Simulation summary

At the Boltzmann equation in the hybrid HSE06 level, rhombohedral MgNi3O7 (space group R-3) (temperature: 300) shows a mean phonon thermal conductivity at 300 K from Boltzmann transport with the HSE06 hybrid functional of 44.80 W m-1 K-1, a smallest eigenvalue of κ_lat (HSE06, phonon BTE, T = 300 K) of 10.45 W m-1 K-1, a highest-to-lowest directional ratio of lattice thermal conductivity κl at 300 K obtained by solving the BTE with HSE06 of 5.93, a HSE06-BTE average phonon linewidth normalized by frequency at 300 K of 0.51 % and a wave-like tunneling fraction of κL at 300 K from the Boltzmann transport equation with HSE06 of 1.06 %.
At the TASK level, beta-NaFeO2-type GeN2Zn shows a computed VBM–CBM gap of 2.92 eV. When it is measured, the band gap is 3.4 eV (photoluminescence).
At the rev-vdW-DF2 level, hexagonal ordered W0.5Mo0.5Se2 (space group P-6m2) shows a ρ of 7.90 g/cm³ and an energy relative to the most stable decomposition products of 9 meV atom⁻¹.
At the r2SCAN meta-GGA level, orthorhombic Ga2O4Sr (space group Pnma) shows a computed VBM–CBM gap of 3.65 eV. In the lab, Ga2O4Sr (phase not stated) shows an optical gap of 4.7 eV (optical absorption).
At the strained cells' stresses (r2SCAN+rVV10) level, tetragonal ordered Ga0.5Al0.5Sb (space group I-42d) (temperature: 300, bands: hse06, carriers: electrons, doping: 19) shows a P-wave modulus (AMSET input) of 101 GPa.
At the r2SCAN+U level, RbNiO2 (space group C2/m) shows a volume per atom of 19.4 Å^3/atom.
At the r2SCAN+rVV10 level, rhombohedral N2O6Zn (space group R-3) shows a K0 of 32 GPa.
According to HSE06 hybrid DFT, orthorhombic BaHf2O6Yb (space group Pmn2_1) has a computed direct gap Eg^dir of 2.32 eV.
According to r2SCAN meta-GGA, monoclinic GeLiNaP2(11-1) (space group P2/m) has a surface formation energy of 0.40 J m⁻².
According to r2SCAN+U, RuWO4 (space group P21212) has an elastic shear modulus of 137 GPa and a Young's modulus (Y) of 348 GPa.
According to r2SCAN+DMFT at 600 K, orthorhombic O8Ru3Ti (space group Immm) has a resistivity change with the assumed scattering rate scaled by 0.1 of 17 % and an electronic contribution to the thermal conductivity of the paramagnetic phase at 600 K (DMFT) of 5.1 W m-1 K-1.
At the r2SCAN+rVV10 level, cubic SSn(100) (space group P2_13) shows an E_vac − E_VBM of 4.65 eV. In the lab, SSn (Pnma) shows an ionisation energy of 4.71 eV (single crystal, (100) face, XPS valence band edge and secondary electron cutoff).
According to r2SCANh, triclinic BaN8O4Sr3W4 (space group P1) has a formation energy from the elements of -1.56 eV/atom.
According to r2SCAN+U+rVV10, BeCo2O4 (space group Fd-3m) has a volume per atom of 8.0 Å^3/atom.
According to r2SCAN meta-GGA, hexagonal NZr(10-10) (space group P6_3/mmc) has a surface formation energy of 2.09 J m⁻².
At the TASK level, rhombohedral Li6Mg2S6Sn (space group R-3) shows a computed TASK lowest direct band gap minus fundamental band gap of 0.18 eV.
According to r2SCAN meta-GGA, the (310) surface of Zn2SiO4-III (space group Pnma) has a surface formation energy of 0.91 J m⁻².
According to r2SCAN meta-GGA, tetragonal Be2O3Pt (space group P4_2/mmc) has a net magnetization of 0.00 μB per atom.
According to Boltzmann equation in r2SCAN+U, tetragonal CdO9V4 (space group P4/n) (temperature: 300) has a mean relative phonon linewidth at 300 K (r2SCAN+U) of 1.8 % and a relative contribution of phonon coherences to the lattice thermal conductivity at 300 K (BTE, r2SCAN+U) of 10.76 %.
At the r2SCAN meta-GGA level, monoclinic FLi4O4V (space group Cc) shows a net magnetization of 0.00 μB per atom.
At the r2SCAN meta-GGA level, hexagonal AlN3Ra3 (space group P6_3/m) shows a ρ of 6.75 g/cm³, an energy relative to the most stable decomposition products of 64 meV atom⁻¹ and an atomisation energy per atom of 3.88 eV/atom.
According to r2SCAN with independent particles and G0W0's gap, at long wavelengths, AlSbO4 (space group P-421m) (gap: G0W0, wavelength: 589, thickness: 500) has an independent-particle refractive index in the long-wavelength limit of 1.83 and a long-wavelength birefringence in the independent-particle approximation of 0.076.
At the HSE06 hybrid DFT level, tetragonal GaLaN2 (space group I-42d) shows a computed VBM–CBM gap of 2.97 eV.
According to r2SCAN meta-GGA, cubic BaGa4Nb4O24Sr7(211) (space group P-43m) (remark: perhaps lowered by a distortion) has a surface formation energy of 1.56 J m⁻².
According to r2SCAN+rVV10, monoclinic FeGa2In (space group P2_1/c) has a net magnetization of 0.00 μB per atom.
At the r2SCAN meta-GGA level, monoclinic AlGe5Mo3 (space group C2) shows an elastic shear modulus of 129 GPa and a Young's modulus (Y) of 311 GPa.
According to r2SCAN meta-GGA, monoclinic Be3Cl8Ge4MgS8 (space group Cc) has a volume per atom of 24.9 Å^3/atom.
At the r2SCAN meta-GGA level, monoclinic CN10O6Sc17 (space group C2/m) shows an energy relative to the most stable decomposition products of 2 meV atom⁻¹, an atomisation energy per atom of 6.70 eV/atom and a density of states at the Fermi level of 0.19 per eV per atom.
At the r2SCAN meta-GGA level, WBeSiC2 (space group P3m1) shows a volume per atom of 10.1 Å^3/atom.
According to an independent-particle absorption spectrum (r2SCAN, shifted to HSE06's gap), monoclinic Hg2O4W (space group P2_1/c) has a computed energy of the absorption threshold above the fundamental gap of 0.18 eV, a birefringence Δn at 589 nm of 0.249 and a n(589 nm) of 2.14.
According to Boltzmann equation in r2SCAN+U, rhombohedral Ni5O15Sr6 (space group R-3) (remark: without scattering by spins) has a ratio of κph along the most conductive direction to that along the least conductive (300 K, Boltzmann equation, r²SCAN+U) of 1.80, a smallest principal value of the lattice thermal conductivity tensor at 300 K from the Boltzmann transport equation with r²SCAN+U of 1.21 W m-1 K-1 and a κl,avg at T = 300 K from r²SCAN+U of 1.54 W m-1 K-1.
According to r2SCAN meta-GGA, orthorhombic F2O10PbTa3TeTl (space group P2_12_12_1) (temperature: 300) has a c-axis lattice thermal conductivity at 300 K from the Boltzmann transport equation with r2SCAN of 0.70 W m-1 K-1.